| Formula | Space group | Method | Result | measured |
|---|---|---|---|---|
| trigonal Ca₂Na₂NCl₃ | P-3m1 | HSE06 hybrid DFT | theoretical bandgap energy 3.4 eV | - |
| LiNi2Al4 | P4/mmm | r2SCAN meta-GGA | heat of formation -0.5 eV/atom | - |
| monoclinic As₂S₃ | P2₁ | r2SCAN+rVV10 | V/N 25 Å³/atom | As2S3 (P21/c): volume 23.38 Å³/atom (diffraction) |
| forsterite (Mg₂SiO₄) | - | r2SCAN meta-GGA | heat of formation -3.1 eV/atom | formation enthalpy -2179.4 kJ/mol (298 K) |